First-principles data

optB88-vdW gives a V$_{\mathrm{Zr}}^{×}$ center in vacancy-ordered double perovskite caesium zirconium chloride (36-atom cell) a net spin moment of the cell of 2 μB and a largest spin moment on one atom of 0.495 μB.
HSE06 predicts that As substituting for Bi in La2Sc2Bi2P (I4/mmm) (1 in 10) has a substitution energy of -0.22 eV.
PBEsol predicts that the (010) surface of PbTiO3 (C2/m) (3.8 Å film) has a surface energy of 0.35 J/m2.
r2SCAN predicts that a Ru$_{\mathrm{Fe}}$ center in FeIr$_2$Pt (No. 119) (1 in 8) has a substitution energy of 0.68 eV.
PBEsol predicts that a C$_{\mathrm{i}}^{×}$ center in HfTiC$_2$ (No. 129) (32-atom cell, from the pure elements) has a formation energy of 2.62 eV.
Measurements on undoped BaHgSe2 (Pmc21) find a band gap of 1.56 eV (optical diffuse reflectance spectroscopy). HSE06 predicts that a Cd$_{\mathrm{Hg}}$ center (3-fold site) in BaHgSe$_2$ (No. 26) (6.25% Cd) has a calculated widest gap near the Fermi level of 1.638 eV and a calculated gap between filled and empty levels of 1.638 eV.
BEEF-vdW gives a Ti$_{\mathrm{Hf}}$ center in Hf$_2$CoNi (No. 123) (1 in 16) a density of states within about 0.4 eV of the Fermi level of 0.995 states/eV per atom.
r²SCAN+SOC predicts that W2MoSiC4 (P3m1) has a volume of 12.1 Å³/atom.
HSE06 gives the Hg$_2$Zn$_3$S$_5$ (010) surface (No. 44) (9.9 Å film) a calculated band gap of 2.31 eV.
PBEsol predicts that MgNi5Te6 (P-31m) has a density of 7.952 g/cm³, a mean distance to the nearest neighbour of 2.637 Å, a lattice constant a of 7.002 Å, a lattice constant c of 5.329 Å, a mean distance from Mg to its 6 nearest neighbours of 2.750 Å and a mean distance from Ni to its 6 nearest neighbours of 2.661 Å.
As measured, Ga2Se3 (Cc) has a band gap of 1.96 eV (β, 300 K, indirect, electroabsorption). HLE17 gives monoclinic gallium sesquiselenide a calculated widest gap near the Fermi level of 1.563 eV and a calculated gap between filled and empty levels of 1.563 eV.
rVV10 gives Sn2Te3S (Fmm2) a volume of 34.8 Å³/atom.
r2SCAN gives a neutral Ti-on-Pd antisite (next to 10 Pd and 2 Ti) in TiPd7 (Fm-3m) (32-atom cell) a density of states within about 0.4 eV of the Fermi level of 0.824 states/eV per atom.
SG4 gives Sc$_3$RuGa$_2$Al$_3$ (No. 189) a volume of 17.3 Å³/atom.
As measured, VN (Fm-3m) has a band gap of 0 eV (NaCl type, a metal, no gap). HSE06 predicts that cubic vanadium(III) nitride has a calculated band gap of 0.00 eV.
r²SCANh gives Ba$_2$MgB$_2$S$_6$ (No. 12) a calculated widest gap near the Fermi level of 2.796 eV and a calculated gap between filled and empty levels of 2.796 eV.
r2SCAN predicts that PbCd$_3$Se$_2$Te$_2$ (No. 38) has a calculated smallest direct gap of 1.625 eV.
PBEsol gives a Bi$_{\mathrm{Ti}}$ center (6-fold site) in Ti$_4$ZnN$_3$ (No. 194) (12.5% Bi) a density of states within about 0.4 eV of the Fermi level of 0.450 states/eV per atom.
HSE06 gives Mo$_7$WN$_8$ (No. 12) a calculated band gap of 0.00 eV.
MACE-MPA-0 (machine-learned potential) gives a V$_{\mathrm{Sn}}^{×}$ center in La$_5$CoSn (No. 123) (28-atom cell, from the pure elements) a formation energy of 3.33 eV.
HSE12s predicts that Y$_6$As$_2$PS$_3$ (No. 2) has a density of states within about 0.4 eV of the Fermi level of 0.281 states/eV per atom.
HSE06 gives lutetium polonide (LuPo) (No. 225) a density of states within about 0.2 eV of the Fermi level of 0.598 states/eV per atom and a mean Fermi velocity of 7.860 10⁵ m/s.
HSE06 predicts that the VAu$_3$ (110) surface (No. 129) (11.0 Å film) has a density of states within about 0.2 eV of the Fermi level of 0.368 states/eV per atom.
DD-PBE0 predicts that Nb-site vanadium in NbGaF$_6$ (No. 148) (1 in 4) (remark: doubtful) has a calculated widest gap near the Fermi level of 4.383 eV.